Simulation summary

Ba₂BN₂Cl (R3̄m)
functional: GGA-PBEsol
formation energy: -1.52 eV/atom

zinc-blende MgS
functional: GW (G0W0@PBE)
calculated smallest direct gap: 5.141 eV

Nb₄Co₅Ir₃ (P2/m)
functional: GGA-PBEsol
density: 12.68 g/cm³
mean distance to the nearest neighbour: 2.514 Å
lattice constant a: 5.024 Å
lattice constant b: 4.757 Å
lattice constant c: 6.811 Å
β of the conventional cell: 91.39 °

Sc₄Au₃Tl (R3̄m), P = 3 GPa
functional: HISS
lowest optical phonon at the zone centre (negative if imaginary): 18.93 cm⁻¹

BaScB₂O₆ (R3̄)
functional: GGA-PBEsol
bulk modulus: 82 GPa

Ta2Nb3WC6 (P3m1)
functional: SCAN
density of states within about 0.4 eV of the Fermi level: 0.363 states/eV per atom

SrMg (Pm3̄m)
functional: GGA-PBEsol
electron-phonon coupling constant λ: 0.307
electrons' mean free path at 300 K: 8.248 nm

CaHOBr (P63mc)
functional: PBEsol+D3(BJ)
mean electronic relative permittivity: 3.283
long-wavelength refractive index (mean over directions): 1.812
birefringence (extraordinary less ordinary index): -0.019

Ru₂Co₃ (C2/m)
functional: HSE
density of states within about 0.4 eV of the Fermi level: 0.436 states/eV per atom
spin polarisation near the Fermi level: -1.72 %
largest spin moment on one atom: 2.222 μB

In₅P₂As₃ (C2)
functional: r²SCAN
remark: without LO-TO splitting
highest zone-center phonon frequency: 319 cm-1

GaAlAsSb (Pmc2₁)
functional: PET-OMAD-S (machine-learned potential)
bulk modulus: 56 GPa

KH (R3m)
functional: PET-OMat-S (machine-learned potential)
volume: 23.1 Å³/atom
expt.: KH (Fm-3m): volume = 23.15 Å³/atom (diffraction)

Hf₂ZnAl₃ (R3̄m)
functional: HSE
volume: 17.0 Å³/atom

TlSnF3 (R-3)
functional: r2SCAN+rVV10
formation energy: -2.24 eV/atom

BaInSnH (P3m1)
functional: GGA-PBEsol
elastic Debye temperature: 242.0 K

ZrVW₂ (P4/mmm), fixed NbVW₂ cell
functional: GGA-PBEsol
resistivity times mean free path, ρλ (in the basal plane): 4.949 10⁻¹⁶ Ω m²
resistivity times mean free path, ρλ (along c): 5.361 10⁻¹⁶ Ω m²